DFT results

ordered W$_{0.5}$Mo$_{0.5}$Si (Imm2)
functional: rMS-RPBEl
D(E) averaged from about 0.2 eV below to about 0.2 eV above E$_{F}$: 0.364 states/eV per atom
mean Fermi velocity ⟨v$_{F}$⟩: 4.461 10⁵ m/s

CGe$_{3}$Sn$_{2}$ (P3m1), +2.4% equibiaxial strain in (10$\bar{1}$0)
functional: MACE-MPA-0 (machine-learned potential)
energy relative to the unstrained structure: 7.827 meV atom⁻¹
average in-plane stress (σ$_{xx}$ + σ$_{yy}$)/2 (tensile > 0): 2.258 GPa

S$_{2}$SeTeZn$_{4}$ (P3m1)
functional: PET-OMat-S+D3(BJ) (machine-learned potential)
incompressibility: 62 GPa

Al$_{4}$CuGa$_{2}$Y (P4/mmm)
functional: MACE-MPA-0 (machine-learned potential)
incompressibility: 91 GPa

Mg3V2O8 (Cmce), +1.5% biaxial strain in the (100) plane, other dimensions held
functional: r2SCAN
energy relative to the unstrained structure: 4.527 meV atom⁻¹
average in-plane stress (σ$_{xx}$ + σ$_{yy}$)/2 (tensile > 0): 4.289 GPa

Ti2ZnN (P63/mmc), -1% biaxial strain in the (0001) plane
functional: r2SCAN
lowest q = 0 optical phonon frequency ν$_{opt}$ (minus sign if imaginary): 85.20 cm⁻¹

InO$_{4}$Ta (Cmmm), [100] axis strained uniaxially by -1%
functional: r2SCAN
remark: without LO-TO splitting
highest phonon wavenumber at q = 0 (without LO–TO splitting): 829 cm⁻¹
experimental value: unstrained InO4Ta (P2/c): highest zone-centre phonon 829 cm⁻¹ (powder, Raman scattering)

V6IrNi (Pm-3)
functional: PBEsol
D(E) averaged from about 0.2 eV below to about 0.2 eV above E$_{F}$: 0.962 states/eV per atom
isotropic shear modulus μ (Hill approximation): 114.0 GPa
aggregate Young's modulus Y (VRH): 294.8 GPa
second-order elastic constant C$_{11}$: 432.2 GPa
second-order elastic constant C$_{12}$: 139.9 GPa
second-order elastic constant C$_{44}$: 96.46 GPa

Ba2In2O5 (Ima2)
functional: PBEsol
remark: doubtful
static dielectric constant ε$_{0}$: 15.5

Sr2CaZr3N6 (C2/m)
functional: HSE03
remark: doubtful
CBM effective mass: 0.30 m_e

rutile SnO2 (P42/mnm)
functional: PBEsol on HSE06 bands+SOC
orientation-averaged electron mobility at 300 K: 375.6 cm2/V·s
electron mobility in the ab plane at 300 K: 323.8 cm2/V·s
μ$_{n}$ (∥ c, T = 300 K): 479.2 cm2/V·s
experimental value: electron mobility 255 cm²/(V s) (cassiterite, lattice mobility), electron mobility 260 cm²/(V s), electron mobility 240 cm²/(V s) (rutile, single crystal, 300 K, Hall mobility)

RbLiCdF6 (P312)
functional: HSE03
theoretical electronic band gap: 0.00 eV

K3Lu3SeS5 (P31m)
functional: CAM-B3LYP
theoretical electronic band gap: 6.22 eV

NiRh$_{5}$ (P4/mmm)
functional: AM05
D(E) averaged from about 0.2 eV below to about 0.2 eV above E$_{F}$: 1.447 states/eV per atom

NbNi$_{8}$V$_{3}$ (Immm), under biaxial strain of +1% in the (001) plane, other dimensions fixed
functional: PBEsol
remark: without LO-TO splitting
highest phonon wavenumber at q = 0 (without LO–TO splitting): 280 cm⁻¹

AgCu$_{2}$Ti (I4/mmm), in the TiRhCu$_{2}$ lattice
functional: OFR2
D(E) averaged from about 0.2 eV below to about 0.2 eV above E$_{F}$: 0.747 states/eV per atom
mean Fermi velocity ⟨v$_{F}$⟩: 2.701 10⁵ m/s

TaTiMoS6 (P3m1)
functional: HSE06+D3(BJ)
D(E) averaged from about 0.2 eV below to about 0.2 eV above E$_{F}$: 0.198 states/eV per atom

Cs$_{3}$MoNaO$_{8}$W (P3m1), -1% equibiaxial strain in (0001)
functional: optB88-vdW
theoretical electronic band gap: 4.64 eV

CCuMo$_{2}$ (P6$_{3}$/mmc), in the Nb$_{2}$CuC lattice
functional: r2SCAN
mean nearest-neighbor separation: 2.300 Å
average Mo-site bond length (3 nearest neighbors): 2.125 Å

Hg$_{2}$MgTe$_{6}$Zn$_{3}$ (P3m1), [0001] axis strained uniaxially by -1.2%
functional: PET-OMAD-S+D3(BJ) (machine-learned potential)
lowest q = 0 optical phonon frequency ν$_{opt}$ (minus sign if imaginary): 10.02 cm⁻¹

ordered In$_{0.6}$Ga$_{0.4}$N (R3m)
functional: PET-OMAD-S (machine-learned potential)
volume: 13.9 A^3/atom

Ga$_{5}$Rh$_{4}$Ru (P4/mmm)
functional: LDA (VWN)
theoretical electronic band gap: 0.00 eV

Al$_{2}$HfSi (I4/mmm)
functional: HSE06
volume: 16.3 A^3/atom

Cd2Zn5O7 (R3m)
functional: HSE06
theoretical electronic band gap: 1.06 eV